DFT results

Sc3Hf (space group Pm-3m) by GGA-PBE => theoretical density 5.50 g/cm^3, energy relative to competing phases 77 meV atom⁻¹, energy of cohesion 4.62 eV per atom, Fermi-level density of states 1.71 per eV per atom
YTi2Si2C (space group P4/mmm) by r²SCAN => theoretical density 4.36 g/cm^3, energy of cohesion 5.86 eV per atom, Fermi-level density of states 0.444 per eV per atom
antifluorite Li2O by GGA-PBEsol => theoretical density 2.07 g/cm^3; vs measured: density 2.013 g/cm³ (CaF2 type)
LuYO2Cl2 (space group Pmmn) by HSE => calculated VBM–CBM gap 6.18 eV
LiCo2Se2 (space group P-3m1) by r²SCAN => average volume per atom 17.6 Å3/atom
Mg2Cu3Zn (space group R-3m) by GGA-PBE => average volume per atom 15.0 Å3/atom
RbTe6 (space group Cmmm) by r2SCAN+rVV10 => average volume per atom 36.7 Å3/atom
Sc3BeC4 (space group Immm) by r²SCAN => average volume per atom 11.0 Å3/atom
LiCrTcO4 (space group Cmc21) by HSE => net spin moment 0.00 μ_B/atom
RbCuSe2 (space group P4/mbm) by r²SCAN => theoretical density 4.52 g/cm^3, energy relative to competing phases 36 meV atom⁻¹
SrRhF7 (space group P21) by r²SCAN => theoretical density 3.91 g/cm^3, energy of cohesion 3.96 eV per atom
K4Ti2Ta2O11 (space group R-3m) by r²SCAN => ΔHf -2.88 eV per atom
Ag2InGaTe4 (space group I-4) by HSE => calculated VBM–CBM gap 1.10 eV; vs measured: AgGa0.5In0.5Te2 (alloy, I-42d): band gap 1.14 eV (film, optical absorption)
TlCuFe2S4 (space group P4122) by r2SCAN+rVV10 => ΔHf -0.49 eV per atom
Ra2MnReO6 (space group R-3m) by r²SCAN => theoretical density 9.02 g/cm^3, energy relative to competing phases 18 meV atom⁻¹, energy of cohesion 5.49 eV per atom, Fermi-level density of states 0.28 per eV per atom
Li4Pd (space group I4/m), compare: elements by RPBE => RPBE equilibrium volume 16.26 Å3/atom, RPBE formation energy -0.246 eV per atom